SevenNet-l3i5 (machine-learned potential) predicts that LaFe2CoC [No. 123] has a volume per atom of 12.6 A^3/atom.
hybrid DFT (HSE06) gives GeSi6C [No. 160] a computed electronic band gap of 0.00 eV.
DFT (r2SCAN) gives CoPt6Ni5 [No. 71] a net magnetic moment μ of 0.74 μB/atom.
DFT (PBEsol) gives rutile tin(IV) oxide [No. 136] (biaxial ε∥ = -1.5%, (100) plane) a computed minimum direct band gap of 1.114 eV. Experiment gives unstrained SnO2 (P42/mnm) a band gap of 3.5 eV (approximate).
PET-MAD-S 1.6 (machine-learned potential) predicts that BaPbTi2O6 [No. 38] has a volume per atom of 12.8 A^3/atom.
DFT (PBEsol) predicts that CsSrH3 [No. 221] (using the CsCaH3 cell parameters) has a computed electronic band gap of 2.17 eV.
DFT-LDA gives Ga4NAs3 [Cm] a volume per atom of 19.1 A^3/atom.
GFN1-xTB (tight binding) predicts that zirconium trisulphide [No. 63] (uniaxial strain ε = +1% along [001]) (remark: doubtful: it relaxed to a cell whose proportions differ from the given one's by over 8%) has a hole effective mass (harmonic mean over directions) of 2.076 m0, a strain-induced change in total energy of 0.539 meV per atom and a uniaxial stress (tension positive) of 0.898 GPa. In the lab, unstrained ZrS3 (P21/m) shows a hole mass of 0.87 m_e (along b, nano-ARPES).
DFT (PBEsol) predicts that Ta2NbAl5 [I4/mmm] has a D(E) averaged from about 0.2 eV below to about 0.2 eV above EF of 0.337 states/eV per atom, a VRH shear modulus G of 74.28 GPa, an E_VRH of 190.7 GPa, a c11 of 200.6 GPa, a c12 of 155.4 GPa and a c13 of 100.3 GPa.
hybrid DFT (HSE06) gives KSbTe2 [No. 160] an electron effective mass of 0.16 m0.
vdW-DF2 gives C8H2I4O4 [No. 12] a hole effective mass (harmonic mean over directions) of 1.487 m0.
DFT (r2SCAN) predicts that Al3GaP4S12Se4 [No. 1] has an E_form of -0.61 eV/atom.
TASK gives Ba2CoPO6 [No. 225] (ferromagnetic (111) sheets with alternating magnetization) a D(E) averaged from about 0.4 eV below to about 0.4 eV above EF of 0.321 states/eV per atom and a largest on-site spin moment of 2.958 μ_B.
DFT (PBEsol) predicts that orthorhombic iron disilicide (+3% biaxial strain parallel to (100), zero out-of-plane strain) has a hole effective mass (harmonic mean over directions) of 0.251 m0, a strain-induced change in total energy of 32.79 meV per atom and a mean biaxial stress (tension positive) of 13.37 GPa. In experiments on unstrained FeSi2 (Cmce), the hole mass is 0.9 m_e (multi-band fit to Udono's measured conductivity).
HSEsol gives BaMnAs [P4/nmm] (at 4.5 GPa) (remark: doubtful: it relaxed to a cell whose proportions differ from the given one's by over 8%) a net magnetic moment μ of 1.35 μB/atom.
TASK gives KRuBi2O6 [R3] a largest on-site spin moment of 2.048 μ_B.
DFT (PBEsol) gives WIr [Cmmm] a volume per atom of 14.9 A^3/atom. Experiment gives WIr (Pmma) a volume of 14.78 Å³/atom (diffraction).
vdW-DF-C09 predicts that SrCuPb [P63/mmc] (on the lattice of SrCuGe) has a D(E) averaged from about 0.2 eV below to about 0.2 eV above EF of 0.766 states/eV per atom.
DFT (PBEsol) gives thallium hexachlorostannate [No. 225] (+1.5% biaxial strain parallel to (001), zero out-of-plane strain) a computed electronic band gap of 2.33 eV.
DFT (r2SCAN) gives CsLuO2 [No. 166] a computed minimum direct band gap of 3.006 eV.
r2SCAN+rVV10 gives Sc2CuInO5 [No. 156] a volume per atom of 12.2 A^3/atom.
DFT (r2SCAN) predicts that Pb3ZrTiSnO9 [No. 8] (biaxial ε∥ = -1%, (010) plane) has a computed electronic band gap of 3.03 eV.
DFT (r2SCAN) predicts that LaPtSn2Si [No. 107] has an E_form of -0.73 eV/atom.
PBEsol+DMFT predicts that Lu2Fe17 [No. 166] has a largest long-lived d-shell local moment in the paramagnetic state of 1.310 μ_B, a largest instantaneous d-shell magnetic moment of 2.188 μ_B and a quasiparticle mass enhancement factor m*/mb of 2.628.